Calculated properties

Formula	Symmetry	Case	Functional	Remark	Result	expt.
hexagonal Hf3C2	P63/mmc	pressure: 8 GPa	GGA-PBEsol	-	a 3.212 Å; c-axis lattice parameter 15.96 Å; ρ 13.03 g/cc; mean distance to the closest neighbouring atom 2.210 Å; average distance from the Hf site to its first coordination shell 2.245 Å	-
CsAuBr2Cl	Cm	+2% biaxial strain in the (100) plane, other dimensions held	HSE06@PBE	-	computed lowest direct bandgap 0.975 eV	-
γ-sodium ferrite	-	P41212 before optimization	HSE	not the ground state	maximum site-projected spin moment 4.170 μ_B	NaFeO2 (β, Pna21): ordered moment = 4.2 μB (for Fe, 290 K)
tetragonal TiTaRu2	P4/mmm	-	AM05	-	computed E_gap 0.0 eV	-
tetragonal CuSe3	P4/mmm	-	PBE+D4	doubtful	average DOS within approximately ±0.2 eV of the Fermi level 0.377 states/eV per atom; mean carrier speed at the Fermi energy 11.31 10⁵ m/s	-
trigonal Ga5AlPAs5	P3m1	uniaxial strain ∥ [1-100]: +1%	GFN1-xTB (tight binding)	-	volume 24 A^3/atom	-
trigonal MgZn3S4	P3m1	-	GGA-PBE	-	computed lowest direct bandgap 2.359 eV	Zn0.75Mg0.25S (alloy, P63mc): band gap = 3.95 eV (film, 300 K, optical transmission)
HfPtSe3Te	-	sheet, -0.8% biaxial strain in its plane	PET-MAD-S 1.6 (machine-learned potential)	-	strain energy 1.107 meV atom⁻¹; mean in-plane 2D stress (positive = tensile) -0.570 N/m	-